Calculated properties

Ge6SiO8 in F-43m by DFT-PBEsol -> 193 nm refractive index 1.788, imaginary part of the refractive index at 193 nm 1.212, direction-averaged n(0) 2.165, Δn (n_e − n_o) 0.000
Ca3Se2Te in P-3m1 by PET-OMAD-S (machine-learned potential) -> atomic volume 27.1 Å³ per atom
YSc2InN4 in P4/mmm by DFT-HSE06 -> calculated lowest direct band-gap energy E_dir 1.414 eV
zirconium cobalt silicide (ZrCo2Si2) in I4/mmm by DFT-r2SCAN -> theoretical density 6.634 g/cm^3, average nearest-neighbor distance 2.356 Å, cell parameter a 3.719 Å, lattice parameter c 9.600 Å, ⟨d⟩ from the Co site to its 4 NNs 2.225 Å
LiGaSeS in I212121, -0.75% biaxial strain in the (001) plane by DFT-HSE06 -> atomic volume 21.5 Å³ per atom
orthorhombic CaH2 by TASK -> calculated lowest direct band-gap energy E_dir 5.218 eV
magnesium cadmium zinc telluride (MgCdZnTe3) in R3m by SevenNet-l3i5+D3(BJ) (machine-learned potential) (remark: without LO-TO splitting) -> highest phonon wavenumber at q = 0 (without LO–TO splitting) 249 cm^-1
AlB3P2As2 in P3m1, +2% biaxial strain in the (0001) plane by DFT-r2SCAN -> atomic volume 15.2 Å³ per atom
AlBNP in P3m1, biaxially strained by +1.5% in the (0001) plane by DFT-r2SCAN -> relative change in the (0001) interplanar spacing -0.425 %
Au-Ag compound Au5Ag in P-6m2 by vdW-DF-cx -> calculated electronic band gap 0.00 eV
Ge2As2Te5 in P-3m1, uniaxial strain ε = -2.25% along [11-20] by vdW-DF2 -> lowest zone-centre optic mode frequency (negative when imaginary) -50.81 cm^-1
LaCo2SiGe in I4mm by PET-OMat-S (machine-learned potential) -> ΔE_f -0.66 eV per atom
scandium tin nitride (ScSnN) in P-6m2 by HSE12s -> atomic volume 17.4 Å³ per atom
In5As4P in Imm2 by DFT-PBEsol -> calculated electronic band gap 0.00 eV
chalcopyrite MgSiAs2 by DFT-HSE06 -> cell parameter a 5.920 Å, lattice parameter c 10.69 Å, theoretical density 3.585 g/cm^3, average nearest-neighbor distance 2.424 Å, minimum first-shell distance around Mg 2.621 Å, maximum first-shell bond length around magnesium 2.621 Å; vs measured: a = 5.908, c = 10.6 Å
MoNi2Ru in P4/mmm by MACE-MPA-0 (machine-learned potential) -> ΔE_f 0.13 eV per atom